First-principles data

- TaMo4 in Fmmm, (010) surface, 8.9 Å film: SevenNet-l3i5 (machine-learned potential) surface energy 2.4 J/m²
- WMoS2Se2 in P3m1: vdW-DF-C09 theoretical widest gap near the Fermi level 0.737 eV, theoretical gap between filled and empty levels 0.737 eV; vs measured: WMoS2Se2 (alloy, P63/mmc): optical gap 1.74 eV (nanostructure, UV-Vis absorbance)
- ZrTi₃N₄ in Cmmm: r²SCAN formation energy -1.9 eV per atom
- hcp Ru in P63/mmc, neutral H interstitial, 36-atom cell, from the pure elements: rev-vdW-DF2 (remark: doubtful: it includes the strain energy of another functional's geometry) formation energy 0.5 eV
- orthorhombic PtSi, (001) face, 15.0 Å slab: r²SCAN surface energy 1.6 J/m²
- Ti₃NbCN₃ in R3m, (11-20) face, 6.0 Å slab: MACE-MPA-0 (machine-learned potential) surface energy 2.5 J/m²
- CsHF₂ in I4/mcm: LDA lattice constant a 5.922 Å, lattice constant c 7.514 Å, density 4.333 g/cm³, mean distance to the nearest neighbour 1.600 Å, mean distance from Cs to its 8 nearest neighbours 2.969 Å; vs measured: a = 6.14, c = 7.84 Å (α, 313 K), density 3.86 g/cm³
- behierite (BTaO₄), B-site Cd, 1-in-6 replacement: PBE (remark: doubtful: it includes the strain energy of another functional's geometry) substitution energy 9.3 eV
- WSiGe in P3₂12, (0001) face, 4.5 Å slab: LDA (remark: doubtful: it includes the strain energy of another functional's geometry) surface energy 2.1 J/m²
- bcc V, (311) face, 5.9 Å slab: PBEsol work function 3.4 eV; vs measured: V (Im-3m): work function 4.44 eV (contact potential)
- Hf₃CN₂ in C2/c, N-site O (site 1 of 2), 1-in-12 replacement: PBE density of states within about 0.4 eV of the Fermi level 0.240 states/eV per atom
- PbSnSSe in R3m, (11-20) face, 12.6 Å slab: PBEsol mean distance to the nearest neighbour 2.696 Å, distance between the film's outermost nuclei 10.50 Å, shortest distance between two atoms 2.620 Å
- Ge₂SbAuTe₅ in P3m1, (11-20) face, 8.5 Å slab: PBEsol work function 4.6 eV
- SrGeTeS₆ in P312, (11-20) face, 6.3 Å slab: PBEsol (remark: doubtful: the cells may differ in a second way, such as a distortion that only some of them made, so their differences needn't come from the stated change) ionization energy 6.4 eV
- In7AlP2As6 in Pm: PBEsol+D3(BJ) (remark: doubtful: it includes the strain energy of another functional's geometry) formation energy -0.1 eV per atom
- NaBiS₂ in R-3m, (11-20) face, 4.1 Å slab: PET-OMAD-S (machine-learned potential) surface energy 0.3 J/m²
- Ag₅Pb₂O₆ in P-31m, neutral N interstitial, 26-site supercell, all Δμ = 0 relative to the elemental phases: PBE+D3(BJ) (remark: doubtful: it includes the strain energy of another functional's geometry) formation energy 2.9 eV
- InGaSb₂ in Pmn2₁: PBEsol lattice constant a 4.446 Å, lattice constant b 7.736 Å, lattice constant c 7.330 Å, density 5.638 g/cm³, mean distance to the nearest neighbour 2.689 Å, mean distance from Ga to its 4 nearest neighbours 2.673 Å
- MgCd₂HgSe₄ in Cm, (010) face, 8.6 Å slab: AM05 theoretical smallest direct gap 1.591 eV
- Ta in Im-3m, (111) face, 4.8 Å slab: PET-MAD-S 1.6 (machine-learned potential) surface energy 3.0 J/m²; vs measured: Ta (bcc, Im-3m): mean surface energy 2.9 J/m² (value for 0 K)
- Ge2SSe in P21/m, sheet, 1 layer: LAK ionization energy 4.9 eV; vs measured: Ge2SSe (alloy, Pnma): ionisation energy 5.6 eV (XPS)
- S in Cmmm, (001) face, 7.7 Å slab: PBE mean distance to the nearest neighbour 2.364 Å, distance between the film's outermost nuclei 4.729 Å, shortest distance between two atoms 2.364 Å
- Sn₂Si₃GeC₄ in P3m1: PBE (remark: doubtful: the cell and its end members may not have kept one structure) energy of mixing from Sn2Si3C5 and Sn2Si3Ge5 in the P3m1 structure 3.392 meV/atom
- AlBN₂ in P3m1, (11-20) face, 4.3 Å slab: PBEsol electron affinity 3.1 eV
- Ti₃WSi₈ in C2: PBE density of states within about 0.4 eV of the Fermi level 0.403 states/eV per atom
- ThPdSn in F-43m, Th-site Zr, 1-in-8 replacement: PBEsol substitution energy 0.5 eV
- Ga₆P₃Sb₂As in C2, (100) face, 12.3 Å slab: r²SCAN theoretical smallest direct gap 1.111 eV
- Sn₂Si₃CGe₄ in Imm2, Ge-site Bi (site 1 of 4), Bi doping level: 25%: r²SCAN lattice constant a 4.038 Å, lattice constant b 3.979 Å, lattice constant c 28.78 Å, mean distance from the doped site to its 4 nearest neighbours 2.691 Å, change in volume per atom 8.299 %
- HfO₂ in P4₂/nmc, (100) face, 5.4 Å slab: r²SCAN electron affinity 1.9 eV; vs measured: HfO2 (phase not stated): electron affinity 2.5 eV
- Tl₆SeI₅ in Imm2, distant pair: r2SCAN+rVV10 lattice constant a 9.884 Å, lattice constant b 13.66 Å, lattice constant c 12.94 Å, shortest distance between the two Se atoms 4.942 Å
- PdNiSn₂ in Pmn2₁, (100) face, 3.9 Å slab: PBEsol work function 4.5 eV
- Cd₅ZnP₂BiAs in Amm2: PBE (remark: doubtful: it includes the strain energy of another functional's geometry) energy of mixing from Cd5ZnP2As2 and Cd5ZnP2Bi2 in the Cmmm structure -9.439 meV/atom